Formula & Symmetry & Method & Cell volume per atom [Å³/atom] & experiment \\
\hline
monoclinic Mg$_{2}$ZrTiO$_{6}$ & C2/m & GGA-PBEsol & 11 & - \\
rhombohedral NaAg$_{2}$BiCl$_{6}$ & R3 & GGA-PBEsol & 25 & - \\
tetragonal GaAsO$_{4}$ & I$\bar{4}$ & r²SCAN & 16 & GaAsO4 (P3121): volume = 13.63 Å³/atom (293 K, diffraction) \\
hexagonal Mg$_{3}$CuGa$_{2}$Al$_{3}$ & P$\bar{6}$2m & r2SCAN+SOC & 17 & - \\